Computed values

## Ta$_2$Zn$_3$O$_8$ (space group C2/c)
DFT (r2SCAN) results
volume per atom: 12.2 Å³/atom
observed: volume = 12.26 Å³/atom (diffraction)

## Cu$_4$Pt$_5$ (space group I4/mmm)
DFT (r2SCAN) results
volume per atom: 13.8 Å³/atom

## Th$_2$AsON (space group P3m1)
DFT (r2SCAN) results
volume per atom: 19.9 Å³/atom

## Fe6SiB2 (space group Immm)
DFT (r2SCAN) results
volume per atom: 10.0 Å³/atom

## GaMg$_2$SbN$_4$ (space group Pc)
DFT (r2SCAN) results
volume per atom: 12.9 Å³/atom

## V$_3$GaO$_8$ (space group Cm)
r2SCAN+U results
volume per atom: 11.4 Å³/atom

## Cu$_2$SrO$_2$ (space group I4$_1$/amd)
DFT (PBEsol) results
volume per atom: 14.3 Å³/atom

## Ni$_2$Y$_3$Si$_2$ (space group Pbcm)
DFT (r2SCAN) results
volume per atom: 18.9 Å³/atom

## SrPd2Sb2 (space group P4/nmm)
DFT (r2SCAN) results
volume per atom: 23.5 Å³/atom

## GaCoFe$_3$ (space group Cm)
DFT (r2SCAN) results
volume per atom: 12.0 Å³/atom

## Rb$_2$AsS$_3$ (space group C2/m)
DFT (r2SCAN) results
volume per atom: 34.5 Å³/atom

## Hf$_3$SiC (space group Cmcm)
DFT (r2SCAN) results
volume per atom: 16.4 Å³/atom

## defect chalcopyrite CdGa2Se4 (space group I-4)
DFT (r2SCAN) results
volume per atom: 26.1 Å³/atom
observed: volume = 25.28 Å³/atom (diffraction)

## ScCoSi (space group Pnma)
DFT (r2SCAN) results
volume per atom: 14.5 Å³/atom

## monoclinic CuO (space group C2/c)
r2SCAN+U results
volume per atom: 10.6 Å³/atom
observed: volume = 10.13 Å³/atom (diffraction)

## YCo2Si (space group Cmcm)
DFT (r2SCAN) results
volume per atom: 15.4 Å³/atom

## Rb$_2$Sb$_2$Te$_5$ (space group P-1)
r2SCAN+rVV10 results
volume per atom: 39.8 Å³/atom

## sillenite TiBi$_{12}$O$_{20}$
DFT (r2SCAN) results
volume per atom: 16.2 Å³/atom
observed: volume = 16.09 Å³/atom (293 K, diffraction)

## Ba2ZnMoO6 (space group Fm-3m)
DFT (r2SCAN) results
volume per atom: 13.3 Å³/atom

## Mg$_3$K$_2$F$_8$ (space group C2/m)
DFT (r2SCAN) results
volume per atom: 14.7 Å³/atom

## BaGdCuTe3 (space group Cmcm)
DFT (r2SCAN) results
volume per atom: 31.9 Å³/atom

## CrF$_3$ (space group R-3c)
r2SCAN+U results
volume per atom: 11.6 Å³/atom

## Cu$_3$As$_2$O$_8$ (space group P-1)
r2SCAN+U results
volume per atom: 11.8 Å³/atom
observed: Cu3As2O8 (P21/c): volume = 11.85 Å³/atom (diffraction)

## C$_{13}$H$_7$NF$_4$ (space group P-1)
HSE06+D3 results
volume per atom: 10.6 Å³/atom